[MACE-MPA-0 (machine-learned potential)] antifluorite Li2Te (Fm-3m): volume = 23.0 A^3/atom [experiment: volume 22.93 Å³/atom (diffraction)]
[HSE06] HgP2 (P21/c), on the lattice of ZnP2: calculated smallest direct gap = 1.382 eV
[PBE+D3(BJ)] ZrPCl (P3m1), +1.6% (0001) biaxial strain: volume = 23.5 A^3/atom
[HSE06] GeSc2Se2Te2 (Imm2): calculated smallest direct gap = 1.068 eV
[PBE] K2CuAs (Cmcm): electron effective mass = 0.27 m₀
[LDA] Rb2KScF6 (I4/m): volume = 16.7 A^3/atom [experiment: volume 18.27 Å³/atom (240 K, diffraction)]
[PW91] Ag3Sb (Pmm2), +2% biaxial strain in the (100) plane, other dimensions held (remark: doubtful): Fermi velocity averaged over the Fermi surface = 8.162 10⁵ m/s
[PET-OMAD-S (machine-learned potential)] HfGeCSi (P3m1): volume = 17.7 A^3/atom
[r²SCAN] SrCr2Ga2O7 (C2/c): magnetic moment per atom = 0.50 μB/atom
[PBEsol] CoAgCu2Al6 (P3m1), uniaxial strain ∥ [0001]: +0.8%: average strain perpendicular to the loading direction = -0.143 %
[MACE-MPA-0 (machine-learned potential)] BiAl3O6 (R3) (remark: without LO-TO splitting): highest phonon wavenumber at q = 0 (without LO–TO splitting) = 724 cm⁻¹
[PBE+D3(BJ)] Pt2SSe3 (P-3m1), P-3m1 order with 12% unlike pairs: calculated Eg = 0.00 eV
[PBE+D3(BJ)] AuInCl4 (C2/m): calculated density = 4.831 g/cm³, avg. NN distance rNN = 2.565 Å, a-axis lattice constant = 11.75 Å, b lattice parameter = 3.799 Å, lattice constant c = 7.057 Å, lattice parameter β (conventional cell) = 98.14 °
[MACE-MPA-0 (machine-learned potential)] HfZrSi2O8 (I-4m2), -2% (110) biaxial strain: elastic strain energy = 9.278 meV/atom, average in-plane normal stress (+ tensile, − compressive) = -6.663 GPa
[rigid-ion Morse (force field)] ferroelectric orthorhombic ZrO2, +0.5% (001) biaxial strain: lowest ω_opt(Γ) (< 0 if imaginary) = 184.5 cm⁻¹
[rigid-ion Morse (force field)] ordered Sn0.5Si0.5O2 (Cmmm): volume = 10.1 A^3/atom
[PBE] GaScSi2O7 (C2): Debye characteristic temperature from elastic data = 631.7 K
[PET-MAD-S 1.6+D3(BJ) (machine-learned potential)] InAlO3 (Cc), uniaxial strain ∥ [010]: +1.5%: volume = 14.9 A^3/atom
[GFN1-xTB (tight binding)] SnSi2 (I4/mmm), under biaxial strain of -2.25% in the (110) plane, other dimensions fixed: elastic strain energy = 16.97 meV/atom, average in-plane normal stress (+ tensile, − compressive) = -8.220 GPa
[PBE] MgZnSn2O6 (Cm): calculated density = 4.886 g/cm³, avg. NN distance rNN = 2.007 Å, a-axis lattice constant = 11.47 Å, b lattice parameter = 3.264 Å, lattice constant c = 8.605 Å, lattice parameter β (conventional cell) = 116.8 °
[PBE] L11 NiCu, +2% (0001) biaxial strain (remark: doubtful): magnetic moment per atom = 0.08 μB/atom
[LDA] SrCdF4 (P4/mmm): calculated Eg = 3.81 eV
[MACE-MPA-0+D3(BJ) (machine-learned potential)] Ge4S7Se (P3m1), +2% biaxial strain in the (0001) plane: volume = 20.7 A^3/atom
[MACE-MPA-0+D3(BJ) (machine-learned potential)] SrCaHf2O6 (P4/mmm): formation energy = -3.55 eV/atom
[PBEsol] NiAgAl2 (R3m): calculated Eg = 0.00 eV
[PBEsol] EuAu3 (Fm-3m): volume = 20.3 A^3/atom
[MACE-MPA-0 (machine-learned potential)] Cd4GeSiO8 (I-4): single-crystal elastic constant C44 = 34.22 GPa, Hill-averaged Poisson ratio = 0.414, isotropic aggregate VP = 4.401 km/s, vt (polycrystal) = 1.685 km/s, Debye characteristic temperature from elastic data = 232.2 K
[PBEsol] Ba3PbO (Pm-3m), at the lattice parameters of Sr3PbO: electronic DOS in a window of about ±0.2 eV centered on the Fermi energy = 0.227 states/eV per atom, Voigt–Reuss–Hill shear modulus = 40.47 GPa, VRH-averaged elastic modulus E = 104.6 GPa, single-crystal elastic constant C11 = 156.5 GPa, single-crystal elastic constant C12 = 47.88 GPa, single-crystal elastic constant C44 = 33.18 GPa
[PBEsol] Be3ZnO3Te (Pm): average Te-site bond length (4 nearest neighbors) = 2.759 Å
[PBE] PdAuCu2Sn2 (Fmm2): electronic DOS in a window of about ±0.4 eV centered on the Fermi energy = 0.330 states/eV per atom
[PBE] ordered ZnTe0.5Se0.5 (P3m1): volume = 26.6 A^3/atom
[PET-OMAD-S (machine-learned potential)] Zn5SSe3Te (Imm2): lowest ω_opt(Γ) (< 0 if imaginary) = 46.59 cm⁻¹